Computed values

Compound & Symmetry & System & experiment & Functional & Remark & Result \\
\hline
ZB indium monophosphide & - & - & band gap = 1.34 eV (zincblende, 300 K, direct) & GW (G0W0 from PBE) & - & theoretical direct band gap 0.948 eV \\
phoenicochroite (CrO$_5$Pb$_2$) & - & uniaxial strain ε = +1.6% along [100] & CrO5Pb2 (C2/m): band gap = 2.4 eV (film, spectral photoconductivity) & revTPSS & - & theoretical E$_g$ 1.83 eV \\
CdZn4SSe4 & Imm2 & - & - & HSE06@PBE & - & theoretical E$_g$ 2.03 eV \\
zinc-blende GaN & F-43m & +3% uniaxial strain along [111] & unstrained GaN (cubic, F-43m): band gap = 3.23 eV (300 K) & GW (G0W0 from PBE) & - & theoretical E$_g$ 2.29 eV \\
Rb2LiNi3F12 & C2/m & - & - & DFT-r2SCAN & - & maximum site-projected spin moment 0.920 μB \\
HfTi2MoN4 & P3m1 & - & - & PET-MAD-S 1.6 (machine-learned potential) & - & volume 10.1 Å^3/atom \\
AgAu & Pm & shear strain of +0.75% between the [010] and [001] directions & - & EAM (force field) & - & E$_{strained}$ − E$_{unstrained}$ 0.082 meV/atom; tangential stress 0.208 GPa \\
CdCuW2O8 & P2 & - & - & SevenNet-0 (machine-learned potential) & - & compression modulus 80 GPa \\
ScAuGe & F-43m & - & - & DFT-HSE06 & - & theoretical E$_g$ 0.47 eV \\
CuNi & P$\bar{6}$m2 & - & - & LDA (VWN) & doubtful & total magnetic moment per atom 0.00 μB/atom \\
Ag$_2$HgSn & F$\bar{4}$3m & - & - & revTPSS & - & volume 20.1 Å^3/atom \\
alpha-germanium(II) telluride & - & under biaxial strain of +0.75% in the (0001) plane & - & DFT-PBEsol & - & ε$_{zz}$ (z normal to the (0001) plane) -0.754 % \\